DFT results

compound & symmetry & system & method & calculated lowest direct band-gap energy E$_{dir}$ [eV] & experimental value \\
\hline
T2-MgAl$_{2}$C$_{2}$(10$\bar{1}$1) slab & P$\bar{3}$m1 & 7.9 Å film & GLLB-SC & 3.170 & - \\
tetradymite-type Sb$_{2}$SeTe$_{2}$ & - & two-dimensional structure, 1 layer & HSEsol & 1.228 & bulk Sb2SeTe2 (R-3m): band gap = 0.34 eV (296 K, optical transmission) \\
2H-ZnSe & - & - & PBEsol+D3(BJ) & 1.223 & band gap = 2.8 eV (wurtzite, 300 K, direct) \\
ordered Ge$_{0.25}$Si$_{0.75}$ & R3m & - & HSE06 & 1.838 & - \\